DFT results

formula & symmetry & case & method & remark & result & measured \\
\hline
fluorite neptunium dioxide & - & (110) facet, 7.5 Å film & PBEsol & - & max. atomic spin moment m$_s$ 2.586 μB & - \\
IrCo$_3$Ni & R3m & (11$\bar{2}$0) facet, 5.1 Å film & BEEF-vdW & - & net spin moment 1.28 Bohr magnetons per atom & - \\
Sn$_4$S$_3$Se$_4$Te & Pm & neutral antisite sulfur on the selenium sublattice (SSe) (site 2 of 4), 24-atom cell, from the pure elements & LDA & - & E$_f$ -0.25 eV & - \\
Sc$_3$Co$_2$Si$_4$ & C2/m & (010) facet, 3.9 Å film & HSE06 & doubtful: it includes the strain energy of another functional's geometry & surface energy 1.88 J/m2 & - \\
TiMn$_4$Ga & F$\bar{4}$3m & - & r2SCAN & - & lattice constant a 6.613 angstrom; mass density 7.747 g/cm^3; avg. NN distance r$_{NN}$ 2.465 angstrom; average distance from Ga to its 16 nearest neighbors 2.771 angstrom & - \\
La$_2$IrAu$_3$Al$_4$ & P$\bar{4}$m2 & - & TM & - & density of states N(E) averaged over approximately E$_F$ ± 0.4 eV 0.591 states/eV per atom & - \\
ZrPd$_2$Si$_2$ & Cmc2$_1$ & (010) facet, 11.2 Å film & rev-vdW-DF2 & doubtful: it includes the strain energy of another functional's geometry & surface energy 2.08 J/m2 & - \\
Hf2Zr2S7Te & Pm & V substituting for Zr (next to 4 S and 2 Te), 1 in 4 & HISS & - & net spin magnetic moment per cell 1.672 μB; max. atomic spin moment m$_s$ 1.832 μB & - \\
ZrTaIr$_2$ & P4/mmm & - & HSE12s & - & computed energy gap 0.00 eV & - \\
SrCa$_2$Au & P4mm & (110) facet, 5.3 Å film & PET-MAD-S 1.6 (machine-learned potential) & - & surface energy 0.52 J/m2 & - \\
Hf$_2$Cu$_2$GeSiBi$_2$ & P$\bar{4}$m2 & - & HSE06 & - & computed energy gap 0.00 eV & - \\
KNbO$_3$ & Fd$\bar{3}$m & Rb incorporated on the K sublattice, sublattice concentration 1/8 & GW (G0W0@HSE06) & - & computed widest DOS gap near the Fermi level E$_F$ 4.505 eV; computed E$_{gap}$ (HOMO-LUMO) 4.505 eV & - \\
CuMn$_2$Ge$_2$ & P2/c & gallium-on-germanium substitution (GaGe) (6-fold site), 1 in 12 & PBEsol & - & lattice constant a 3.993 angstrom; b-axis lattice constant 6.682 angstrom; cell length c 4.955 angstrom; mean dopant-site bond length (CN = 6) 2.511 angstrom; relative change in volume per atom 0.276 % & - \\
Sn3Ge7Si2 & Cm & As substituting for Ge (site 3 of 7), 1 in 21 & HSE12 & - & density of states N(E) averaged over approximately E$_F$ ± 0.4 eV 0.136 states/eV per atom & - \\
TaPd3 & Pmmn & - & r2SCAN & - & heat of formation -0.48 eV atom⁻¹ & TaPd3 (I4/mmm): formation enthalpy = -144.4 kJ/mol (direct synthesis calorimetry at 1473 K) \\
ScPdAuAg & I$\bar{4}$m2 & (100) facet, 4.0 Å film & r2SCAN & - & surface energy 1.35 J/m2 & - \\
SrPdP & P213 & Co substituting for Pd, 1 in 8 & r2SCAN & - & density of states N(E) averaged over approximately E$_F$ ± 0.4 eV 0.391 states/eV per atom & - \\
TiMoSiC$_3$ & P3m1 & - & r2SCAN & - & lattice constant a 3.273 angstrom; cell length c 15.65 angstrom & - \\
Cd$_2$Zn$_4$S$_3$Se$_3$ & Pmm2 & neutral selenium monovacancy (VSe) (site 2 of 3), 24-atom cell, from the pure elements & optB86b-vdW & doubtful: it includes the strain energy of another functional's geometry & E$_f$ 3.15 eV & - \\
KTbS$_2$ & R$\bar{3}$m & - & r2SCAN & - & computed energy gap 0.00 eV & - \\
Ta$_6$W$_5$Al & C2/m & rhenium-on-tungsten substitution (ReW) (site 3 of 3), 1 in 10 & r2SCAN & - & substitution energy E$_{sub}$ -0.87 eV & - \\
SiSe$_2$ (silicon diselenide) & I$\bar{4}$2d & - & PBEsol & - & Voigt–Reuss–Hill shear modulus 15.38 GPa; Young's modulus E in the Hill approximation 37.79 GPa; isotropic Poisson ratio (VRH) 0.228; isotropic aggregate V$_P$ 3.282 km/s; shear sound speed (polycrystalline) 1.947 km/s; Debye characteristic temperature from elastic data 218.5 K & - \\
PbZr3O7 & P21/m & - & PBEsol & - & directional harmonic mean hole mass ⟨1/m$_h$*⟩⁻¹ 2.142 m₀ & - \\
CoPt & I4$_1$/amd & (101) facet, 10.0 Å film & r2SCAN & - & density of states N(E) averaged over approximately E$_F$ ± 0.2 eV 0.857 states/eV per atom; electron spin polarization in an energy window around E$_F$ -68.23 %; max. atomic spin moment m$_s$ 2.203 μB & - \\